DFT results

When 2H-WSe2 ((0001) in-plane biaxial strain of +1.2%) is calculated with r²SCAN+rVV10, the strain-induced change in total energy is 4.310 meV/atom and the half-trace of the in-plane stress tensor (compression negative) is 2.781 GPa.
We ran DFT (LDA) on Ni2SbBr (P-6m2) (under 10 GPa) and found that its DOS near EF (about ±0.2 eV) is 0.451 states/eV per atom and its average electron speed at the Fermi level is 4.973 10⁵ m/s.
When CoAg (P63/mmc) (opposite spins on successive (11-20) layers) is calculated with DFT-PBE, the atomic volume is 14.5 Å^3/atom.
We ran DFT-HSE06 on Pb2ZnS2Se (I-4m2) and found that its computed electronic band gap is 0.50 eV.
We ran DFT-PBEsol on GaBNSb (Pmm2) and found that its DOS near EF (about ±0.2 eV) is 0.182 states/eV per atom and its average electron speed at the Fermi level is 8.479 10⁵ m/s.
When a freestanding sheet of MgCl2 is calculated with DFT-PBEsol (remark: without LO-TO splitting), the top zone-centre optical mode is 396 cm^-1.
We ran DFT-PBE on NaVSe2 (R-3m) and found that its atomic volume is 21.2 Å^3/atom.
We ran DFT-PBE on Ti2WMoSi4 (Pmm2) ((001) in-plane biaxial strain of +1.5%) and found that its DOS near EF (about ±0.2 eV) is 0.422 states/eV per atom.
We ran PET-OMAD-S (machine-learned potential) on RuGa (Pm-3m) (in the RuSi lattice) and found that its bulk modulus B0 is 308 GPa.
We ran HSE06@PBE on B2AlSb3 (Imm2) and found that its computed smallest direct gap is 1.082 eV.
When AuCu3As2 (P-4m2) is calculated with MACE-MPA-0 (machine-learned potential) (remark: without LO-TO splitting), the top zone-centre optical mode is 169 cm^-1.
When CuAu-I AlGaAs2 ((110) in-plane biaxial strain of -1.5%) is calculated with PBE+D3, the strain-induced change in total energy is 3.675 meV/atom and the half-trace of the in-plane stress tensor (compression negative) is -1.713 GPa.
We ran DFT-r2SCAN on orthorhombic Cu2GeSe3 (Imm2) ((001) in-plane biaxial strain of +0.5%) and found that its atomic volume is 21.7 Å^3/atom. In experiments on unstrained Cu2GeSe3 (Cc), the volume is 21.48 Å³/atom (293 K, diffraction).
We ran DFT-PBEsol on Ga5AlP2As4 (R3) and found that its harmonic average of the effective mass of holes over crystal directions is 0.179 m_e.
We ran DFT-PBEsol on ZnO (P63mc) and found that its density is 5.702 g/cm^3, its average nearest-neighbor distance is 1.974 angstrom, its a-axis length is 3.227 angstrom, its unit-cell edge length c is 21.02 angstrom and its average distance from the O site to its 4 nearest neighbors is 1.974 angstrom. Experimentally, ZnO (zincite, P63mc) has a density of 5.61 g/cm³.
When MnZrSiO5 (P-1) is calculated with PBE+U, the a-axis length is 5.533 angstrom, the unit-cell parameter b is 5.735 angstrom and the unit-cell edge length c is 7.684 angstrom.